{"compound": "NbBr₄", "space_group": "C2/m", "method": "r2SCAN+rVV10", "remark": "without LO-TO splitting", "highest optical phonon frequency at Γ [cm^-1]": 287}
{"compound": "ordered PtSe₀.₂₅S₀.₇₅", "space_group": "P4̄m2", "method": "r2SCAN", "remark": "without LO-TO splitting", "highest optical phonon frequency at Γ [cm^-1]": 460}
{"compound": "Ru₃ZrC", "space_group": "Pm3̄m", "method": "r2SCAN", "remark": "without LO-TO splitting", "highest optical phonon frequency at Γ [cm^-1]": 504}
{"compound": "In₂SiF₈", "space_group": "C2/m", "method": "r2SCAN+rVV10", "remark": "has imaginary modes; without LO-TO splitting", "highest optical phonon frequency at Γ [cm^-1]": 795}
{"compound": "Mg₂LaH₇", "space_group": "P4₁2₁2", "method": "r2SCAN", "remark": "without LO-TO splitting", "highest optical phonon frequency at Γ [cm^-1]": 1321}
{"compound": "C₄H₂N₅O₆Rb", "space_group": "Pc", "method": "r2SCAN+rVV10", "remark": "without LO-TO splitting", "highest optical phonon frequency at Γ [cm^-1]": 3253}
{"compound": "tetragonal PbTiO3", "space_group": "P4mm", "method": "r2SCAN", "remark": "without LO-TO splitting", "highest optical phonon frequency at Γ [cm^-1]": 741, "measured": "highest zone-centre phonon = 626.8 cm⁻¹ (tetragonal perovskite, ceramic, 300 K, unpolarised Raman)"}
{"compound": "In₃BF₆", "space_group": "Cmcm", "method": "r2SCAN+rVV10", "remark": "has imaginary modes; without LO-TO splitting", "highest optical phonon frequency at Γ [cm^-1]": 1105}
{"compound": "BaAs₂O₆", "space_group": "C2/c", "method": "r2SCAN", "remark": "without LO-TO splitting", "highest optical phonon frequency at Γ [cm^-1]": 925}
{"compound": "Sn₃Zr₅Si", "space_group": "P6₃/mcm", "method": "r2SCAN", "remark": "without LO-TO splitting", "highest optical phonon frequency at Γ [cm^-1]": 367}
{"compound": "Sc6IrO12", "space_group": "R-3", "method": "r2SCAN", "remark": "without LO-TO splitting", "highest optical phonon frequency at Γ [cm^-1]": 757}
{"compound": "Ba₂GeN₂", "space_group": "Cmce", "method": "r2SCAN", "remark": "without LO-TO splitting", "highest optical phonon frequency at Γ [cm^-1]": 640}